[PBE] orthorhombic niobium(V) oxide (Nb2O5) (Cmmm, no. 65), -1.2% uniaxial strain along [100]: strain energy per atom = 1.366 meV atom⁻¹, applied uniaxial stress (σ > 0 for tension) = -2.587 GPa
[LDA+SOC] face-centered cubic palladium: electronic DOS in a window of about ±0.2 eV centered on the Fermi energy = 2.065 states/eV per atom, Fermi velocity averaged over the Fermi surface = 2.933 10⁵ m/s
[LDA] ferroelectric orthorhombic zirconium dioxide (remark: doubtful): average volume per atom = 11.0 A^3/atom [measured: volume 11.28 Å³/atom (diffraction)]
[r2SCAN] rhombohedral Au4InSb (R3, no. 146): average volume per atom = 20.4 A^3/atom
[PBE] cubic PtPdSi (F-43m, no. 216): electronic DOS in a window of about ±0.2 eV centered on the Fermi energy = 0.477 states/eV per atom, Fermi velocity averaged over the Fermi surface = 6.290 10⁵ m/s
[PBEsol] monoclinic ZnCd2Hg3S3Te3 (Cm, no. 8), +1% biaxial strain in the (001) plane, other dimensions held: strain energy per atom = 2.030 meV atom⁻¹, average in-plane stress (σxx + σyy)/2 (tensile > 0) = 1.102 GPa
[LDA] α-tantalum: electronic DOS in a window of about ±0.2 eV centered on the Fermi energy = 1.269 states/eV per atom, Fermi velocity averaged over the Fermi surface = 6.386 10⁵ m/s
[revPBE] rocksalt tantalum carbide (Fm-3m, no. 225): average volume per atom = 11.3 A^3/atom [measured: volume 11.04 Å³/atom (diffraction)]
[PET-OMat-S (machine-learned potential)] cuprite (copper(I) oxide), +3% uniaxial strain along [111], other dimensions held (remark: without LO-TO splitting): ω_max(Γ) = 601 cm-1 [measured: unstrained Cu2O (Pn-3m): highest zone-centre phonon 79 meV (Γ4- (Γ15-) mode)]
[PBE] orthorhombic WMo3Te8 (Pmm2, no. 25), +2% biaxial strain in the (010) plane, other dimensions held: theoretical band gap Eg = 0.67 eV
[PBEsol] LaSi2TaO8 (I-4m2), at 5 GPa: theoretical minimum direct band gap = 3.248 eV
[LDA] anti-CdCl2-type caesium oxide: frequency of the lowest Γ-point optical mode (negative values denote imaginary frequencies) = 54.31 cm-1
[PBE] trigonal RhPt2 (P-3m1, no. 164), +2.25% biaxial strain in the (0001) plane, other dimensions held: frequency of the lowest Γ-point optical mode (negative values denote imaginary frequencies) = 71.23 cm-1
[LDA] α-sodium disulfide, at 1 GPa: average volume per atom = 20.5 A^3/atom [measured: NaS (R-3m) at ambient pressure: volume 26.23 Å³/atom (diffraction)]
[PBE] CoPtCu6 (P-6m2): electronic DOS in a window of about ±0.2 eV centered on the Fermi energy = 0.827 states/eV per atom, spin polarisation of the electronic states near the Fermi level = -60.66 %, largest single-site spin moment (m_max) = 1.580 Bohr magnetons
[PBEsol] Li2NiMn3O8 (R3m): mass per unit volume = 4.562 g/cm^3, average nearest-neighbor distance ⟨dNN⟩ = 1.883 angstrom, a = 5.670 angstrom, cell parameter along the c axis = 14.33 angstrom, mean Ni-site bond distance (CN = 4) = 1.914 angstrom
[LAK] monoclinic SnPtS2Se2 (Pm, no. 6): hole effective mass mh* harmonically averaged over directions = 0.382 mₑ
[HSE06] MgZnO2 (P3m1): theoretical minimum direct band gap = 3.141 eV [measured: MgZnO2 (alloy, P63mc): band gap 4.5 eV (film)]
[LDA] tetragonal TiV4Si3 (I4/mcm, no. 140), +2.4% biaxial strain in the (001) plane, other dimensions held: strain energy per atom = 22.18 meV atom⁻¹, average in-plane stress (σxx + σyy)/2 (tensile > 0) = 11.07 GPa
[B3LYP] tetragonal CoZnTe2 (P-4m2, no. 115), +3% biaxial strain in the (001) plane, other dimensions held: theoretical band gap Eg = 2.40 eV
[PBE0] tetragonal Pb3ZrTi2O9 (P4mm, no. 99): theoretical band gap Eg = 3.86 eV
[MACE-MPA-0 (machine-learned potential)] Cs2Ba2Cl3Br3 (P-4m2): heat of formation = -2.25 eV/atom
[PBE+SOC] trigonal Ge5C3 (P3m1, no. 156) (remark: doubtful: it includes the strain energy of another functional's geometry): heat of formation = 0.63 eV/atom
[PET-OMat-S (machine-learned potential)] trigonal InGaAlSb3 (P3m1, no. 156), +1.5% uniaxial strain along [1-100]: strain energy per atom = 1.363 meV atom⁻¹, applied uniaxial stress (σ > 0 for tension) = 0.905 GPa